First-principles data

NiPdMn2 [I4/mmm]; PET-OMat-S (machine-learned potential) (remark: not the ground state); volume 13.7 Å³ per atom
Cd2SnSiO6 [R3]; MACE-MPA-0 (machine-learned potential); volume 11.8 Å³ per atom
ScS [Immm]; PET-OMat-S (machine-learned potential); volume 17.8 Å³ per atom [experiment: ScS (Fm-3m): volume 17.23 Å³/atom (diffraction)]
Hg3S2Se [I-4m2]; Stillinger-Weber (force field); volume 26.1 Å³ per atom
FeCoNi [P3m1]; EAM (force field); volume 11.2 Å³ per atom
Cd3SSe2 [Cmc21]; Stillinger-Weber (force field); volume 26.7 Å³ per atom
TiNbO4 [I-4m2]; PBE; volume 12.6 Å³ per atom
Ge2ZrTiO8 [C222]; PBEsol; volume 11.7 Å³ per atom
ZnSiN2 [R-3m]; LDA; volume 8.4 Å³ per atom
Bi2SeSI2 [Pmc21]; LDA; volume 30.1 Å³ per atom
In2Si2O7 [C2/m]; MACE-MPA-0 (machine-learned potential); volume 12.4 Å³ per atom [experiment: volume 11.89 Å³/atom (300 K, diffraction)]
Sr4H7F [P-43m]; PET-MAD-S 1.6 (machine-learned potential); volume 16.4 Å³ per atom
ThTl3 [Pm-3m]; SevenNet-l3i5 (machine-learned potential); volume 28.3 Å³ per atom
Te4TiGeO12 [P-1]; PBEsol; volume 15.4 Å³ per atom
Sn3Ge4Si3 [Cm]; GFN1-xTB (tight binding); volume 26.0 Å³ per atom
Zr4Co4Bi3Sb [P-43m]; PBEsol; volume 19.1 Å³ per atom